NaCl-type CeP: theory against experiment

### Lattice constant a
| source | value | notes |
|---|---|---|
| DFT (PBEsol) | 5.711 Å | calculated |
| experiment | 5.91 Å | B1 |
| experiment | 5.9 Å | NaCl type, structure type probable |
| experiment | 5.909 Å | NaCl type |
| experiment | 5.897 Å | NaCl type |

### Volume
| source | value | notes |
|---|---|---|
| DFT (PBE) | 24.46 Å³/atom | calculated |
| r2SCAN meta-GGA | 26.01 Å³/atom | calculated |
| SevenNet-l3i5 (machine-learned potential) | 24.36 Å³/atom | calculated |
| PBE+D3 | 23.78 Å³/atom | calculated |
| r2SCAN+rVV10 | 25.61 Å³/atom | calculated |
| DFT (PBEsol) | 23.29 Å³/atom | calculated |
| experiment | 25.63 Å³/atom | diffraction |

### Density
| source | value | notes |
|---|---|---|
| r2SCAN+rVV10 | 5.55 g/cm³ | calculated |
| DFT (PBE) | 5.81 g/cm³ | calculated |
| DFT (PBEsol) | 6.1 g/cm³ | calculated |
| r2SCAN meta-GGA | 5.46 g/cm³ | calculated |
| experiment | 5.506 g/cm³ | X-ray |
| experiment | 5.56 g/cm³ | X-ray |